Calculated properties

* Li$_2$Ga$_2$Se$_3$Te in R3m, no. 160: PBE+D3(BJ) calculated band gap 0.00 eV
* cubic BTO in Pm-3m, no. 221, +2.4% biaxial (001) strain at constant perpendicular cell length: B3LYP calculated band gap 3.15 eV; vs experimental value: unstrained BaTiO3 (Pm-3m): band gap 3.41 eV (thermal gap from high-temperature equilibrium conductivity (above 600 C), conductivity minimum vs PO2)
* Nb3ReS4Se4 in P3m1: GFN1-xTB (tight binding) calculated band gap 0.00 eV
* CuInCl$_4$ in R-3m, no. 166: PBEsol calculated band gap 0.55 eV
* anatase hafnia, (001) in-plane biaxial strain of -1%: PW91 calculated band gap 4.61 eV; vs experimental value: unstrained HfO2 (monoclinic, P21/c): band gap 5.7 eV
* Ti$_3$Cu$_2$Al$_2$ in I4mm, no. 107, (001) in-plane biaxial strain of -3%: r2SCAN calculated band gap 0.00 eV
* SnPbSeTe in P4/mmm, no. 123, -1.5% axial strain in the [001] direction: PBE calculated band gap 0.00 eV
* zinc blende aluminum antimonide: GW (G0W0@PBE) calculated band gap 1.65 eV; vs experimental value: band gap 1.6 eV (sphalerite, 298 K)
* HfZrTi$_2$O$_8$ in Pm, no. 6, -2% axial strain in the [001] direction: RPBE calculated band gap 3.31 eV
* ScGa$_3$O$_6$ in Cm, no. 8: PBE calculated band gap 2.59 eV
* Ba$_3$Nb$_2$SnO$_9$ in Cmmm, no. 65: PBE calculated band gap 0.00 eV
* MnRu in Amm2, on the lattice of MnNi: r2SCAN calculated band gap 0.00 eV
* KLuS2 in R-3m: PBE0 calculated band gap 4.13 eV; vs experimental value: optical gap 4.03 eV (at room temperature, by photoluminescence excitation, on Eu-doped single-crystalline platelets)
* TaVO5 in Pmc21: B3LYP calculated band gap 3.21 eV
* tetragonal SRO in I4/mcm, no. 140, +2.4% axial strain in the [110] direction: vdW-DF-C09 calculated band gap 0.00 eV; vs experimental value: unstrained SrRuO3 (Pnma): band gap 0 eV (a metal, no gap)
* MgZrAs2 in R-3m: rSCAN calculated band gap 0.00 eV
* LiSbS$_2$ in R-3m, no. 166, +2% axial strain in the [11-20] direction: PBE0@PBE calculated band gap 1.95 eV
* AuInTe2 in P-6m2: LDA calculated band gap 0.00 eV
* CaMg$_2$Bi$_2$ in P-3m1, no. 164, -3% axial strain in the [11-20] direction: PBE calculated band gap 0.58 eV
* stishovite (SiO2) in P42/mnm, +1.5% shear strain between [110] and [001]: PBEsol calculated band gap 5.31 eV; vs experimental value: unstrained SiO2 (P42/mnm): optical gap 8.75 eV (single crystal, 290 K, optical absorption threshold)
* ordered GaSe$_{0.5}$S$_{0.5}$ in R3m, no. 160, at p = 4.5 GPa: HSE06@PBE calculated band gap 1.47 eV
* AgMgHBr$_2$ in P2/m, no. 10: PBEsol0 calculated band gap 4.15 eV
* ZnSn$_2$GeO$_4$ in Cm, no. 8, at p = 2 GPa: rev-vdW-DF2 calculated band gap 1.16 eV
* Hg7SeSTe5 in Cm: HSEsol (remark: doubtful: the step to a band edge, which was taken from another method's bands, may not hold here) calculated band gap 0.00 eV
* Sb2Se2Te, sheet, +2.25% uniaxial strain in its plane, at right angles to a shortest lattice vector: HSE06@PBE calculated band gap 1.09 eV
* RbYOTe in Pmm2, no. 25, (001) in-plane biaxial strain of -1.5%: HSE06 calculated band gap 0.79 eV
* In$_2$GaAlS$_6$ in P-6m2, no. 187: PBEsol calculated band gap 0.34 eV
* AuBr in P42/ncm, +2% uniaxial strain along [100], other dimensions held: PBE+D3 calculated band gap 1.57 eV
* Rb2Li2AsBr in R3m, keeping the K2Li2AsBr lattice: PBEsol calculated band gap 0.18 eV
* PbCuH$_4$ in P4/mmm, no. 123: PBE calculated band gap 0.00 eV
* MoCoNiSi$_6$ in I4mm, no. 107, (001) in-plane biaxial strain of +3%: LDA calculated band gap 0.00 eV
* BaAl$_2$ZrO$_6$ in R32, no. 155: LDA calculated band gap 3.07 eV